Calculated properties

BaO8P2Si in No. 12, arsenic substitutional on phosphorus, 1 in 8 by PBEsol+D3(BJ) => calculated width of the largest electronic gap close to EF 4.926 eV, calculated HOMO-LUMO energy gap ΔEHL 4.926 eV
Al4Mn3O12Y in No. 204, germanium substitutional on manganese, 1 in 6 by HSE (remark: not the ground state; doubtful) => calculated width of the largest electronic gap close to EF 1.813 eV
PdSe4Sn in No. 12 by CAM-B3LYP => calculated width of the largest electronic gap close to EF 2.427 eV, calculated HOMO-LUMO energy gap ΔEHL 2.427 eV
BaCuO6Si2 in No. 139 by GGA-PBEsol => calculated width of the largest electronic gap close to EF 1.775 eV, calculated HOMO-LUMO energy gap ΔEHL 0.527 eV
CdMgTe4Zn2 in No. 160 by r²SCAN => calculated width of the largest electronic gap close to EF 1.421 eV, calculated HOMO-LUMO energy gap ΔEHL 1.421 eV
Al7AsP3Sb3 in No. 160 by HSE => calculated width of the largest electronic gap close to EF 0.829 eV, calculated HOMO-LUMO energy gap ΔEHL 0.829 eV
O3SiSr in No. 2 by DD-r²SCANH => calculated width of the largest electronic gap close to EF 8.295 eV, calculated HOMO-LUMO energy gap ΔEHL 8.295 eV
Li2HgSiSe4 in I-42m by TM => calculated width of the largest electronic gap close to EF 1.453 eV, calculated HOMO-LUMO energy gap ΔEHL 1.453 eV
FeLiO3 in No. 1, cobalt substitutional on iron (site 2 of 2), 1 in 6 by HSE (remark: not the ground state) => calculated width of the largest electronic gap close to EF 1.584 eV, calculated HOMO-LUMO energy gap ΔEHL 1.584 eV, total spin moment per cell 17 μ_B, max. atomic spin moment ms 2.633 μ_B
In2N6Sc3Y in No. 10, neutral scandium-on-indium antisite defect, 24-atom cell by DD-r²SCANH => calculated width of the largest electronic gap close to EF 1.765 eV, calculated HOMO-LUMO energy gap ΔEHL 1.765 eV
KNiRhCl6 in P312 by HSE => calculated width of the largest electronic gap close to EF 3.643 eV, calculated HOMO-LUMO energy gap ΔEHL 3.643 eV, max. atomic spin moment ms 1.641 μ_B
CdIn2S2Se2 in No. 5 by LDA => calculated width of the largest electronic gap close to EF 1.128 eV, calculated HOMO-LUMO energy gap ΔEHL 1.128 eV [experiment: CdIn2S2Se2 (phase not stated): band gap 1.95 eV (298 K)]
Se10Sn4Zr in No. 164, neutral selenium vacancy (site 4 of 5), 45-atom cell by DD-RSH-CAM => calculated width of the largest electronic gap close to EF 0.954 eV, calculated HOMO-LUMO energy gap ΔEHL 0.954 eV
CdS2Se2Zn3 in No. 160, neutral zinc vacancy (next to 4 S), 32-atom cell by r²SCAN => calculated width of the largest electronic gap close to EF 1.929 eV, calculated HOMO-LUMO energy gap ΔEHL 0.000 eV
Mg11CrSi12O36 in Imm2 by HSE => calculated width of the largest electronic gap close to EF 3.866 eV, calculated HOMO-LUMO energy gap ΔEHL 3.866 eV, max. atomic spin moment ms 3.328 μ_B
O3SnSr in No. 63, silicon substitutional on tin, 1 in 6 by DD-r²SCANH => calculated width of the largest electronic gap close to EF 5.065 eV, calculated HOMO-LUMO energy gap ΔEHL 5.065 eV [experiment: undoped O3SnSr (Pnma): band gap 4.1 eV]
PtS10Sn4 in No. 164 by optB88-vdW => calculated width of the largest electronic gap close to EF 0.794 eV, calculated HOMO-LUMO energy gap ΔEHL 0.794 eV
H4KRb3 in No. 221 by r²SCAN+D3(BJ) => calculated width of the largest electronic gap close to EF 3.004 eV, calculated HOMO-LUMO energy gap ΔEHL 3.004 eV
Cd6Se5Te in No. 25, neutral tellurium self-interstitial, 24-atom cell by evGW@r²SCAN => calculated width of the largest electronic gap close to EF 0.989 eV, calculated HOMO-LUMO energy gap ΔEHL 0.989 eV
CsHSe in No. 160, tellurium substitutional on selenium, 1 in 16 by HSE => calculated width of the largest electronic gap close to EF 3.599 eV, calculated HOMO-LUMO energy gap ΔEHL 3.599 eV
BaF5La in No. 15, potassium substitutional on barium, 1 in 6 by GGA-PBEsol (remark: doubtful: the moment doesn't fit the electron count, so bands are partly filled on this k-mesh) => calculated width of the largest electronic gap close to EF 6.764 eV, calculated HOMO-LUMO energy gap ΔEHL 0.000 eV
HLiO in No. 129, neutral oxygen self-interstitial, 48-atom cell by HSE06+D3(BJ) => calculated width of the largest electronic gap close to EF 5.763 eV, calculated HOMO-LUMO energy gap ΔEHL 5.763 eV
Br3Ca3Sb in No. 221, neutral calcium vacancy, 28-atom cell by GGA-PBEsol (remark: doubtful: the moment doesn't fit the electron count, so bands are partly filled on this k-mesh) => calculated width of the largest electronic gap close to EF 1.476 eV, calculated HOMO-LUMO energy gap ΔEHL 0.000 eV
CaO6PbTi2 in No. 38 by r²SCAN => calculated width of the largest electronic gap close to EF 2.730 eV, calculated HOMO-LUMO energy gap ΔEHL 2.730 eV
SSeTeZn3 in No. 6, antimony substitutional on tellurium (site 1 of 2), 1 in 4 by HSE => calculated width of the largest electronic gap close to EF 1.049 eV, calculated HOMO-LUMO energy gap ΔEHL 0.000 eV
Cu2ZrSSeTe in P-1, Po substituting for Te, 1 in 4 by TASK => calculated width of the largest electronic gap close to EF 0.527 eV, calculated HOMO-LUMO energy gap ΔEHL 0.527 eV
AgCr3O8 in No. 2, neutral interstitial copper, 36-atom cell by r²SCAN => calculated width of the largest electronic gap close to EF 0.542 eV, calculated HOMO-LUMO energy gap ΔEHL 0.000 eV
MgO2 in Pa-3, Re substituting for Mg, 1 in 8 by HSE06+SOC (remark: doubtful: the cells may be in different spin or electronic states, so their differences needn't come from the stated change) => calculated width of the largest electronic gap close to EF 1.140 eV [experiment: MgO2 (Pa-3): optical gap 4.41 eV (nanostructure, UV-Vis absorption)]
Cu3PSe4 in No. 121, arsenic substitutional on phosphorus, 1 in 4 by HISS => calculated width of the largest electronic gap close to EF 1.398 eV, calculated HOMO-LUMO energy gap ΔEHL 1.398 eV [experiment: undoped Cu3PSe4 (Pmn21): band gap 1.35 eV (optical band gap)]
Br6GeSbTl in No. 149 by r²SCANh => calculated width of the largest electronic gap close to EF 2.696 eV, calculated HOMO-LUMO energy gap ΔEHL 2.696 eV
MnO4W in No. 63, neutral oxygen vacancy (3-fold site), 36-atom cell by HSEsol (remark: not the ground state) => calculated width of the largest electronic gap close to EF 2.792 eV, calculated HOMO-LUMO energy gap ΔEHL 2.792 eV, total spin moment per cell 30 μ_B, max. atomic spin moment ms 4.402 μ_B
HgS3Te2Zn4 in No. 8, neutral tellurium self-interstitial, 30-atom cell by r²SCAN0 => calculated width of the largest electronic gap close to EF 2.520 eV, calculated HOMO-LUMO energy gap ΔEHL 2.520 eV